First-principles data

Calculations on a neutral mercury-on-cadmium antisite in ordered Cd₀.₅Hg₀.₅I₂ (P-4m2) (24-atom cell) with HSE06@PBE yield a calculated largest energy gap near the Fermi level of 2.228 eV and a calculated energy of the lowest unoccupied state relative to the highest occupied state of 2.228 eV. With PBE+D4, we obtain for In3Se2S (Cm) (remark: doubtful: it includes the strain energy of another functional's geometry) a ΔE_f of -0.51 eV atom⁻¹. With PET-MAD-S 1.6+D3(BJ) (machine-learned potential), we obtain for rhombohedral Sb₂Se₃ an atomic volume of 27.1 Å^3/atom. In experiments on Sb2Se3 (Pnma), the volume is 27.09 Å³/atom (diffraction). Calculations on B₄P₃N (Pm-3m) with DFT-PBE yield a mass density of 3.419 g/cm3, a mean NN distance of 2.089 Å, a unit-cell parameter a of 4.178 Å, an average distance from P to its 6 nearest neighbors of 2.089 Å and an average distance from N to its 6 nearest neighbors of 2.089 Å. With DFT-PBEsol, we obtain for a L12 Fe₃Pt(111) slab (4.2 Å film) a density of states N(E) averaged over approximately E_F ± 0.2 eV of 1.270 states/eV per atom, a spin polarization around the Fermi energy of -63.48 % and a highest spin moment of any atom of 2.774 μB. With PW91, we obtain for a GaSb(110) slab (6.6 Å film) an electron affinity (EA) of 4.35 eV. Experimentally, it has an electron affinity of 4.06 eV (single crystal, (110) face, photoelectric threshold minus gap). Calculations on a CuPt-ordered Ga₀.₅Al₀.₅As(11-20) slab (R3m) (8.1 Å film) with PBE+D3(BJ) (remark: doubtful: it includes the strain energy of another functional's geometry) yield a surface energy γ of 0.86 J/m^2. Calculations on Ti₄MoWNi₂Si₈ (Cm) with PET-OMat-S (machine-learned potential) yield a bulk modulus B_0 of 157 GPa. Calculations on an ordered Ta₀.₅Nb₀.₅N(010) slab (Pmm2) (13.2 Å film) with DFT-r2SCAN yield a mean NN distance of 2.176 Å, a geometric slab thickness excluding atomic radii of 11.66 Å and a shortest interatomic distance of 2.047 Å. With BLYP, we obtain for Na₃ClI₂ (P-3m1) (remark: doubtful: it includes the strain energy of another functional's geometry) a ΔE_f of -1.62 eV atom⁻¹. Calculations on the (001) facet of thenardite (Na₂SO₄) (Fddd) (15.4 Å film) with SCAN (remark: doubtful: it includes the strain energy of another functional's geometry) yield a surface energy γ of 0.41 J/m^2. Calculations on Cd2HgS3 (Cm) with DFT-PBE yield a unit-cell parameter a of 7.279 Å, a unit-cell edge length b of 12.61 Å and a unit-cell parameter c of 4.206 Å. With DFT-PBEsol, we obtain for a TiNiGeV(100) slab (Pmn2₁) (4.2 Å film) a surface energy γ of 1.91 J/m^2. With SevenNet-l3i5 (machine-learned potential), we obtain for MoSn2 (P6222) (remark: doubtful: it relaxed to a cell whose proportions differ from the given one's by over 8%) an atomic volume of 20.1 Å^3/atom. With DFT-r2SCAN, we obtain for ordered Hf₀.₅Ti₀.₅Si₂ (C2/m) a ΔE_f of -0.54 eV atom⁻¹. With DFT-PBE, we obtain for tantalum on the zirconium site (site 2 of 2) in ordered Hf₀.₂₅Zr₀.₇₅O₂ (Pmm2) (1 in 6) a total magnetic moment per cell of 0.916 μB and a highest spin moment of any atom of 0.608 μB.